Computed values

Formula	Space group	Case	Method	Remark	Result	lab value
ZrSnS₂Se₂	P3m1	-	PBE+D3(BJ)	-	volume 23.6 Å³ per atom	-
MgTi₂O₄	Fd3̄m	biaxially strained by -2.4% in the (001) plane	GFN1-xTB (tight binding)	-	volume 9.1 Å³ per atom	-
alpha-PbO	P4/nmm	+2.25% biaxial strain in the (001) plane	LDA	-	volume 19.0 Å³ per atom	unstrained PbO (P4/nmm): volume 19.65 Å³/atom (30 K, diffraction)
MoSeTe	-	freestanding sheet	RPBE	doubtful	ionization potential 4.70 eV	-